Simulation summary

Q: What does r2SCAN give for RhTeS2 (space group C2/m)?
A: The mean atomic volume is 21 Å^3/atom.

Task: estimate the r2SCAN result for SnSiSe4 (space group I-4).
Answer: formation energy -0.5 eV per atom

Task: estimate the HSE06 result for wurtzite CdS ([0001], [1-100] shear strain component = +0.75%).
Answer: calculated direct band gap 1.990 eV
In experiments on unstrained CdS (wurtzite, P63mc), the band gap is 2.42 eV (at Γ).

Q: What does LDA give for BeZnTeS (space group Pm) (remark: doubtful: it includes the strain energy of another functional's geometry)?
A: The enthalpy of mixing ΔH_mix from the Pmn21 end members BeZnTe2 and BeZnS2 is 81.65 meV/atom.

Q: What does PET-OMAD-S (machine-learned potential) give for NaAgLiRhH6 (space group F-43m)?
A: The Hill-averaged shear modulus GH is 31.55 GPa, the VRH-averaged elastic modulus E is 80.98 GPa, the highest Γ-point phonon frequency of the simulation cell is 2114 cm-1, the Voigt-Reuss-Hill Poisson ratio ν_VRH is 0.283, the polycrystalline P-wave velocity is 4.688 km/s and the transverse elastic wave velocity in the polycrystal is 2.577 km/s.

Task: estimate the HSE06 result for D03 Fe3Ga (space group Fm-3m) (at 4 GPa).
Answer: mean atomic volume 13 Å^3/atom
In experiments on Fe3Ga (Pm-3m) at ambient pressure, the volume is 12.67 Å³/atom (diffraction).

Task: estimate the PBEsol result for B2 RhAl (space group Pm-3m) (+2% biaxial strain in the (111) plane).
Answer: softest optical mode frequency at q = 0 (negative if unstable) 255.2 cm-1

Task: estimate the rVV10 result for Sn2Ge2Se3Te (space group Pm) (+4.5% uniaxial strain along [010], other dimensions held) (remark: without LO-TO splitting).
Answer: maximum zone-center phonon frequency (no LO-TO splitting) 191 cm-1